WC gives D022 VAl3 a density of states within about 0.2 eV of the Fermi level of 0.207 states/eV per atom and a mean Fermi velocity of 2.153 10⁵ m/s. r2SCAN+D3(BJ) gives cubic LaPb3 (Pm-3m) (at 2 GPa) a density of states within about 0.2 eV of the Fermi level of 0.617 states/eV per atom. r²SCAN gives Nb (Im-3m) (-3% uniaxial strain along [110]) a density of states within about 0.2 eV of the Fermi level of 1.425 states/eV per atom, a mean Fermi velocity of 5.842 10⁵ m/s, a Drude plasma energy (mean over directions) of 9.251 eV, a resistivity times mean free path, ρλ (mean over directions) of 3.969 10⁻¹⁶ Ω m² and a uniaxial stress, positive in tension of -0.993 GPa. As measured, unstrained Nb (Im-3m) has a plasma energy of 7.21 eV (from infrared Drude fit, optical) and a product of resistivity and mean free path of 3.7 10⁻¹⁶ Ω m² (the empirical constant of Goodman and Kuhn). LDA predicts that Pt (+1.2% biaxial strain in the (001) plane) has a density of states within about 0.2 eV of the Fermi level of 1.744 states/eV per atom, a mean Fermi velocity of 4.406 10⁵ m/s, a Drude plasma energy (mean over directions) of 8.953 eV, a Drude plasma energy (in the basal plane) of 8.941 eV, a Drude plasma energy (along c) of 8.978 eV and a resistivity times mean free path, ρλ (mean over directions) of 3.448 10⁻¹⁶ Ω m². In experiments on unstrained Pt (Fm-3m), the plasma energy is 5.15 eV (Drude fit by eye to infrared optical constants) and the plasma energy is 6.6 eV (300 K, infrared Drude fit). GGA-PBEsol gives NbMoCo6 (P-6m2) a density of states within about 0.2 eV of the Fermi level of 0.968 states/eV per atom, a shear modulus (Hill average) of 142.8 GPa, a Young's modulus (Hill average) of 366.4 GPa, an elastic constant C11 of 477.6 GPa, an elastic constant C12 of 192.5 GPa and an elastic constant C13 of 163.5 GPa. GGA-PBEsol predicts that LaRh2Ge2 (I4/mmm) has a density of states within about 0.2 eV of the Fermi level of 0.539 states/eV per atom. LDA gives Pd a density of states within about 0.2 eV of the Fermi level of 2.041 states/eV per atom, a mean Fermi velocity of 3.032 10⁵ m/s, a Drude plasma energy (mean over directions) of 7.688 eV and a resistivity times mean free path, ρλ (mean over directions) of 3.989 10⁻¹⁶ Ω m². In the lab, Pd (Fm-3m) shows a plasma energy of 6.5 eV (crystalline, Drude fit). GGA-PBEsol predicts that γ-VH2 (Fm-3m) (-1.5% biaxial strain in the (001) plane) has a density of states within about 0.2 eV of the Fermi level of 0.445 states/eV per atom, a mean Fermi velocity of 3.598 10⁵ m/s, a Drude plasma energy (mean over directions) of 5.234 eV, a Drude plasma energy (in the basal plane) of 5.134 eV, a Drude plasma energy (along c) of 5.427 eV and a resistivity times mean free path, ρλ (mean over directions) of 6.999 10⁻¹⁶ Ω m².